crystal	symmetry	system	functional	remark	result	measured
wurtzite AlN	P63mc	neutral Al vacancy, 36-atom cell, N-rich	PBEsol	-	ΔEf 6.58 eV	-
Ga2AlAs3	P3m1, No. 156	point defect Se_{As} (next to 3 Al and 1 Ga), 1 of 12 replaced	PBEsol	-	unit-cell parameter a 4.047 Å; c 9.842 Å; doped-site bond distance d_avg, averaged over the 4 nearest neighbours 2.563 Å; relative change in mean atomic volume 1.127 %	-
In4Ga2Al2Sb3As5	Cm	-	PET-OMAD-S (machine-learned potential)	-	bulk modulus 52 GPa	-
Hg2ZnS2Se	P3m1	(11-20) surface, 10.4 Å film	PBE	-	mean NN distance 2.464 Å; slab thickness between the outermost nuclei 9.144 Å; shortest interatomic distance d_min 2.309 Å	-
Ti2W3	C2/m, No. 12	(100) facet, d_slab = 12.9 Å	PBEsol	-	mean NN distance 2.616 Å; slab thickness between the outermost nuclei 11.22 Å; shortest interatomic distance d_min 2.495 Å	-
NbTiO4	Cmmm, No. 65	-	PBEsol	-	unit-cell parameter a 6.621 Å; lattice constant b 6.757 Å; c 2.955 Å; mass per unit volume 5.145 g/cm³; mean NN distance 1.982 Å; average bond length from Nb to its 6 closest atoms 2.021 Å	-
AgCuAl2	P-6m2, No. 187	(11-20) facet, d_slab = 4.3 Å	PBEsol	-	surface energy γ 1.29 J m⁻²	-
Pt12GaGeSn2	I4/mmm	-	PET-OMat-S (machine-learned potential)	-	ω_max(Γ) of the simulation cell 181.8 1/cm; alloy formation enthalpy from the P4/mmm parent compounds Pt6GaSn and Pt6GeSn -4.844 meV/atom	-
fluorite-type PtAl2	Fm-3m, No. 225	(110) facet, d_slab = 12.5 Å	optB86b-vdW	doubtful: it includes the strain energy of another functional's geometry	surface energy γ 1.57 J m⁻²	-
NbFeSb	F-43m, No. 216	(110) facet, d_slab = 10.5 Å	PBE	doubtful	workfunction 4.08 eV	-
diamond-cubic Ge	Fd-3m	-	PBEsol	-	volume 22.8 Å³ per atom	volume 22.64 Å³/atom (298 K, diffraction)
BaPbSSe	R3m, No. 160	neutral point defect V_{Pb}, 28-atom supercell, referenced to the pure elements	SevenNet-0 (machine-learned potential)	-	ΔEf 1.96 eV	-